DFT results

| Formula | Symmetry | Theory | Bulk modulus B_0 [GPa] | observed |
|---|---|---|---|---|
| C15 Cu2Mg | - | RPBE | 84 | bulk modulus = 89.4 GPa (Voigt average from measured stiffnesses) |
| Co7Ni9 | Pm-3m, no. 221 | r²SCAN | 196 | - |
| alpha-GeTe | R3m | PBEsol, Reuss's bound, as under hydrostatic pressure | 42 | bulk modulus = 36.7 GPa (resonant ultrasound spectroscopy at room temperature) |
| AuO6PtSb | C2/c, no. 15 | r²SCAN | 122 | - |
| PdPt5 | P4/mmm, no. 123 | r²SCAN | 247 | - |
| Ca2NbO4 | Pbam, no. 55 | r²SCAN | 143 | - |
| gamma-N4Sn3 | - | MS2 | 182 | bulk modulus = 158 GPa (powder, high-pressure X-ray diffraction in argon) |
| Ni2Cu | P-3m1 | r²SCAN | 197 | - |
| FLi | - | LAK | 78 | bulk modulus = 67.1 GPa (rocksalt, 293 K) |
| In2N2NbTi3 | P3m1, no. 156 | r²SCAN | 158 | - |
| MnO8S2 | P-1, no. 2 | r2SCAN+U+rVV10 | 40 | - |
| AuLaSb2 | P4/nmm, no. 129 | optB86b-vdW | 71 | - |